With r2SCAN+rVV10, we obtain for Os3Ta (space group Pm-3m) a mean atomic volume of 14.9 Å³ per atom.

Calculations on ZnHg2MgCd2S6 (space group Cm) with r²SCAN yield a mean atomic volume of 24.1 Å³ per atom.

With r2SCAN0, we obtain for Tl3Y3S3TeSe2 (space group Cm) a mean atomic volume of 28.6 Å³ per atom.

With DFT-LDA, we obtain for NaNCO (space group R3m) (at 2.5 GPa) a mean atomic volume of 12.1 Å³ per atom. When NaNCO (R3m) at ambient pressure is measured, the volume is 13.93 Å³/atom (diffraction).

With GGA-PBEsol, we obtain for CaLaSbTe (space group R3m) a mean atomic volume of 32.8 Å³ per atom.

Calculations on Zr2CN4 (space group P-3m1) with SCAN+rVV10 yield a mean atomic volume of 12.5 Å³ per atom.

With MACE-MPA-0 (machine-learned potential), we obtain for 3C-carborundum (space group F-43m) (-0.5% (111) biaxial strain) a mean atomic volume of 10.5 Å³ per atom. Measurements on unstrained SiC (F-43m) find a volume of 10.35 Å³/atom (diffraction).

Calculations on CuAuSr2As2 (space group P-6m2) with PET-MAD-S 1.6 (machine-learned potential) yield a mean atomic volume of 23.6 Å³ per atom.

With SOGGA, we obtain for Na4HClBr2 (space group P2/m) a mean atomic volume of 22.4 Å³ per atom.

With optB88-vdW, we obtain for ScLiI4 (space group P2/m) a mean atomic volume of 34.8 Å³ per atom.

Calculations on ZrCu4S4 (space group I-42m) (+1.6% (110) biaxial strain) with DFT-LDA yield a mean atomic volume of 17.6 Å³ per atom.

Calculations on Cu3Ta (space group P4/mmm) with rSCAN yield a mean atomic volume of 13.2 Å³ per atom.

Calculations on MgS2 (space group Pa-3) with r²SCAN yield a mean atomic volume of 19.0 Å³ per atom.

Calculations on AlGaB2N4 (space group R3m) (at 9 GPa) with r2SCAN-L yield a mean atomic volume of 8.1 Å³ per atom.

Calculations on AlPdPt2 (space group P4/mbm) with HSE yield a mean atomic volume of 14.7 Å³ per atom.

With r2SCAN+rVV10, we obtain for Ru3Pt (space group Pm-3m) a mean atomic volume of 13.8 Å³ per atom.

With r²SCAN, we obtain for GaCrIr2O8 (space group Immm) a mean atomic volume of 10.2 Å³ per atom.

With GGA-PBEsol, we obtain for Ba3P2O2Te6 (space group P-3m1) a mean atomic volume of 32.7 Å³ per atom.

Calculations on TiZrS4 (space group P-3m1) (-1.5% (0001) biaxial strain) with DFT-LDA yield a mean atomic volume of 18.6 Å³ per atom.

With r2SCAN+rVV10, we obtain for NiPtSi (space group P4/nmm) a mean atomic volume of 12.5 Å³ per atom.

Calculations on Si2Ge3C (space group Imm2) (-0.5% (001) biaxial strain) with MS-B86bl yield a mean atomic volume of 17.9 Å³ per atom.

With PET-MAD-S 1.6 (machine-learned potential), we obtain for ZnIn2GeN4 (space group Pm) a mean atomic volume of 13.6 Å³ per atom.

Calculations on RuTa2 (space group I4/mmm) with MS0 yield a mean atomic volume of 16.2 Å³ per atom.

With GGA-PBEsol, we obtain for Tl2MgCaCl6 (space group R-3) a mean atomic volume of 26.3 Å³ per atom.

Calculations on Sn8PdCu (space group C222) with r²SCAN yield a mean atomic volume of 24.0 Å³ per atom.

Calculations on SnMgLi2Se2Te2 (space group C2) with GGA-PBEsol yield a mean atomic volume of 28.2 Å³ per atom.

Calculations on NaFeO6I (space group P312) with MACE-MPA-0+D3(BJ) (machine-learned potential) yield a mean atomic volume of 12.7 Å³ per atom.

Calculations on ZnCoRuTa (space group F-43m) with GGA-PBEsol yield a mean atomic volume of 13.4 Å³ per atom.

With PBEsol+D3, we obtain for K2NaInF6 (space group Fm-3m) a mean atomic volume of 15.4 Å³ per atom.

With r²SCAN, we obtain for LaK2RbCl6 (space group R3) (+3% [0001] uniaxial strain) a mean atomic volume of 36.5 Å³ per atom.

With DFT-LDA, we obtain for SnCdCu2SeTe3 (space group Cm) (-1.5% [010] uniaxial strain) a mean atomic volume of 27.4 Å³ per atom.

Calculations on Al3PtWTi (space group Amm2) with HSE yield a mean atomic volume of 15.0 Å³ per atom.